Computed values

BiCuOTe (P4/nmm), -1% equibiaxial strain in (100) | r2SCAN | cell volume per atom: 19.3 A^3/atom
ScCuSiO4 (I2_12_12_1), P = 3 GPa | optB88-vdW | average electron effective mass: 0.70 m0
sphalerite (ZnS), (110)-plane biaxial strain: +1.5%, cell clamped out of plane | PBEsol (remark: without LO-TO splitting) | highest-frequency Γ mode without LO–TO splitting: 268 1/cm; vs experiment: unstrained ZnS (F-43m): highest zone-centre phonon = 276.9 cm⁻¹ (inelastic neutron scattering at room temperature)
MoWSe2Te2 (P3m1), (0001)-plane biaxial strain: +2.25%, cell clamped out of plane | rVV10 | elastic strain energy: 12.55 meV per atom | ⟨σ∥⟩ (tension positive): 3.564 GPa
FeVP (F-43m) | SCAN | average electron effective mass: 0.47 m0
NbTiHfN3 (P-3m1), +3% strain along [0001], no Poisson relaxation | PBEsol | calculated E_gap: 0.00 eV
GeHfO4 (Cmmm) | PBE (remark: without LO-TO splitting) | highest-frequency Γ mode without LO–TO splitting: 774 1/cm
HfYC2 (R-3m) | PBE | electronic density of states at the Fermi level N(EF): 0.483 states/eV per atom | mean carrier speed at the Fermi energy: 5.971 10⁵ m/s
HfO2 (Pca2_1), +1.5% shear, axes [100] and [010] | PBE0@PBE | calculated E_gap: 7.00 eV; vs experiment: unstrained HfO2 (monoclinic, P21/c): band gap = 5.8 eV
Co3Al (Pm-3m) | PBEsol | net spin moment: 0.96 μB/atom
Tl2Ge2Cl3Br3 (P-4m2) | PBEsol | formation energy from the elements: -0.82 eV/atom
Pb2Fe2MnLu12 (I4/mmm) | PBE | net spin moment: 0.00 μB/atom
AlGaInN3 (Cm) | PBE+D3 | formation energy from the elements: -0.73 eV/atom
Zr2Ti2NbN5 (Immm), +1.5% biaxial strain in the (100) plane | PBEsol | density of electronic states g(E) within roughly 0.2 eV on either side of the Fermi level: 0.392 states/eV per atom | ⟨σ∥⟩ (tension positive): 7.799 GPa
NaCuHg (P-6m2) | SevenNet-0 (machine-learned potential) | lowest optical-branch frequency at the BZ center (negative for an imaginary mode): 43.36 1/cm
FeTeSe (Pmn2_1), uniaxial strain ∥ [010]: -1.5% | PBEsol | calculated E_gap: 0.23 eV